| crystal | space group | system | expt. | functional | remark | result |
|---|---|---|---|---|---|---|
| beta-HgB4O7 | - | - | - | TM | - | calculated widest gap in the density of states around EF 3.911 eV; calculated energy of the lowest unoccupied state relative to the highest occupied state 2.092 eV |
| Ga6Te5Se | - | Hg atom occupying a Ga lattice site (site 2 of 6) in a sheet, 1 in 18 | - | HSE06 | - | calculated widest gap in the density of states around EF 1.410 eV; total spin moment ms of the cell 1 Bohr magnetons; maximum local spin moment 0.131 Bohr magnetons |
| MgCu2SnSe4 | I-4 | Pb substituting for Sn, 1 in 4 | - | r2SCAN | - | calculated widest gap in the density of states around EF 0.310 eV; calculated energy of the lowest unoccupied state relative to the highest occupied state 0.000 eV |
| LiScTi2O6 | Pmc21 | - | - | r2SCAN+D3(BJ)-ATM | - | calculated widest gap in the density of states around EF 3.682 eV; calculated energy of the lowest unoccupied state relative to the highest occupied state 3.682 eV |
| TlPbI3 | Cmcm | Ga atom occupying a Pb lattice site, 1 in 6 | undoped TlPbI3 (Cmcm): band gap = 2.3 eV (indirect) | PBEsol | - | calculated widest gap in the density of states around EF 1.159 eV; calculated energy of the lowest unoccupied state relative to the highest occupied state 0.000 eV |
| LiScHf2O6 | R3 | - | - | RS-DDH | - | calculated widest gap in the density of states around EF 7.087 eV; calculated energy of the lowest unoccupied state relative to the highest occupied state 7.087 eV |
| RbK2P | Fm-3m | S atom occupying a P lattice site, 1 in 8 | - | HSE06 | - | calculated widest gap in the density of states around EF 1.012 eV; maximum local spin moment 0.008 Bohr magnetons |
| HgZn3Te4 | Pm | neutral Te vacancy (site 3 of 4), 32-atom cell | - | HSE06 | - | calculated widest gap in the density of states around EF 1.645 eV; calculated energy of the lowest unoccupied state relative to the highest occupied state 1.645 eV |
| Ca3ZnO4 | Cmmm | neutral vacancy on the O sublattice (next to 5 Ca and 1 Zn), 32-atom cell | - | SG4 | - | calculated widest gap in the density of states around EF 1.544 eV; calculated energy of the lowest unoccupied state relative to the highest occupied state 1.544 eV |
| fergusonite LuNbO4 | C2/c | Ru atom occupying a Nb lattice site, 12.5% Ru | - | r2SCAN+rVV10 | doubtful | calculated widest gap in the density of states around EF 1.184 eV |
| LiCaMgSiN3 | C2/m | S atom occupying a N lattice site (4-fold site), 1 in 12 | LiCaMgSiN3 (C2/m): band gap = 4.6 eV (powder, doped, UV/vis reflectance edge) | HSE06 | - | calculated widest gap in the density of states around EF 2.640 eV; calculated energy of the lowest unoccupied state relative to the highest occupied state 1.045 eV; total spin moment ms of the cell 1 Bohr magnetons; maximum local spin moment 0.062 Bohr magnetons |
| RhF3 | Fd-3m | O atom occupying a F lattice site, 8.33% O | - | LDA | - | calculated widest gap in the density of states around EF 0.213 eV; calculated energy of the lowest unoccupied state relative to the highest occupied state 0.213 eV |